{"formula": "Nb6AlSb", "sg": "Pm-3", "case": "1 + 1 superlattice", "xc": "PBEsol+DMFT", "theoretical VBM–CBM gap [eV]": 0.00}
{"formula": "tetragonal AlWTa2", "sg": "P4/mmm", "xc": "MS-B86bl", "theoretical VBM–CBM gap [eV]": 0.00}
{"formula": "rhombohedral GaInSe3", "sg": "R3m", "xc": "HSE06+D3(BJ)", "theoretical VBM–CBM gap [eV]": 1.20}
{"formula": "trigonal V4C2SnGe", "sg": "P-3m1", "case": "2 + 2 superlattice", "xc": "HSE06", "theoretical VBM–CBM gap [eV]": 0.00}
{"formula": "cubic Mg2Si", "xc": "PBEsol", "remark": "doubtful: the gap is so narrow that the bands may be crossed or inverted", "theoretical VBM–CBM gap [eV]": 0.11, "experiment": "band gap = 0.77 eV (extrapolated to 0 K)"}
{"formula": "tetragonal InCuTb2C", "sg": "P4/mmm", "xc": "HSE12s", "theoretical VBM–CBM gap [eV]": 0.00}
{"formula": "HfBiTe", "case": "sheet, two layers, turned 180°, Te over Bi", "xc": "LDA", "theoretical VBM–CBM gap [eV]": 0.00}
{"formula": "cubic AlN", "sg": "F-43m", "xc": "r2SCAN", "theoretical VBM–CBM gap [eV]": 3.94, "experiment": "band gap = 5.34 eV (zinc blende, indirect)"}
{"formula": "BaMg2Sb2", "sg": "I4/mmm", "xc": "LDA", "remark": "doubtful: the gap is so narrow that the bands may be crossed or inverted", "theoretical VBM–CBM gap [eV]": 0.14}
{"formula": "rock-salt HgTe", "sg": "Fm-3m", "xc": "HSE12s", "theoretical VBM–CBM gap [eV]": 0.00, "experiment": "HgTe (F-43m): band gap = 0.0 eV (300 K)"}
{"formula": "ZnSiP2", "sg": "R3m", "xc": "HSE06", "remark": "doubtful", "theoretical VBM–CBM gap [eV]": 0.23, "experiment": "ZnSiP2 (I-42d): band gap = 2.13 eV (77 K, pseudodirect or indirect, weak, E perpendicular to c, possibly defect-related, absorption)"}
{"formula": "Ba2SrMgSe2S2", "sg": "Pm", "case": "1 + 1 superlattice", "xc": "r2SCAN", "theoretical VBM–CBM gap [eV]": 2.28}
{"formula": "orthorhombic SiS2", "sg": "Ibam", "xc": "M08-SO", "theoretical VBM–CBM gap [eV]": 6.33}
{"formula": "orthorhombic Ta2ZrHfCr2C6", "sg": "Pmn2_1", "case": "2 + 2 superlattice", "xc": "PBEsol", "remark": "not the ground state", "theoretical VBM–CBM gap [eV]": 0.00}
{"formula": "tetragonal InP", "sg": "P4_2/mnm", "xc": "SCAN0", "theoretical VBM–CBM gap [eV]": 2.34, "experiment": "InP (F-43m): band gap = 1.3 eV (p-type)"}
{"formula": "Ba3SrCa4Si4", "sg": "Pm", "xc": "r2SCAN", "theoretical VBM–CBM gap [eV]": 0.46}
{"formula": "orthorhombic Ni2CoFeZr2Hf2", "sg": "Amm2", "case": "1 + 1 superlattice", "xc": "HISS", "theoretical VBM–CBM gap [eV]": 0.00}
{"formula": "tetragonal ZrO2", "sg": "P4_2/nmc", "xc": "HSE06", "remark": "doubtful", "theoretical VBM–CBM gap [eV]": 5.74, "experiment": "band gap = 5.8 eV (tetragonal)"}
{"formula": "hexagonal RuB", "sg": "P-6m2", "xc": "HSE06", "theoretical VBM–CBM gap [eV]": 0.00}
{"formula": "monoclinic CuSF", "sg": "C2/m", "xc": "LDA", "theoretical VBM–CBM gap [eV]": 0.00}
{"formula": "monoclinic NbTaTi2", "sg": "P2_1/m", "case": "2 + 2 superlattice", "xc": "r2SCAN", "theoretical VBM–CBM gap [eV]": 0.00}
{"formula": "AgInSe2", "sg": "R-3m", "xc": "PBEsol", "theoretical VBM–CBM gap [eV]": 0.00, "experiment": "AgInSe2 (I-42d): band gap = 1.18 eV"}
{"formula": "orthorhombic InNi2Y", "sg": "Pmma", "xc": "HSE06", "theoretical VBM–CBM gap [eV]": 0.00}
{"formula": "MgCdAt4", "sg": "P2221", "case": "2 + 2 superlattice", "xc": "r2SCAN", "theoretical VBM–CBM gap [eV]": 2.39}
{"formula": "tetragonal RhCoBaP2", "sg": "I-4m2", "xc": "r2SCAN", "theoretical VBM–CBM gap [eV]": 0.00}
{"formula": "TaNbPd", "sg": "P4/mbm", "case": "1 + 1 superlattice", "xc": "HSE06", "theoretical VBM–CBM gap [eV]": 0.00}
{"formula": "rhombohedral WS2", "sg": "R-3m", "xc": "GFN1-xTB (tight binding)", "theoretical VBM–CBM gap [eV]": 0.00, "experiment": "WS2 (2H, P63/mmc): band gap = 1.4 eV (bulk, indirect)"}
{"formula": "CsKCAs2", "sg": "C2/m", "case": "2 + 2 superlattice", "xc": "rMGGAC", "theoretical VBM–CBM gap [eV]": 1.72}
{"formula": "tetragonal Fe2CoMn", "sg": "P4/mmm", "case": "1 + 1 superlattice", "xc": "OFR2", "theoretical VBM–CBM gap [eV]": 0.00}
{"formula": "rhombohedral TlPbSeBr", "sg": "R3m", "xc": "HSE06", "theoretical VBM–CBM gap [eV]": 1.39}
{"formula": "tetragonal SnAuCu", "sg": "I4/mmm", "xc": "HSE06", "theoretical VBM–CBM gap [eV]": 0.00}
{"formula": "trigonal MgBaPH", "sg": "P3m1", "xc": "HSE06", "theoretical VBM–CBM gap [eV]": 2.61}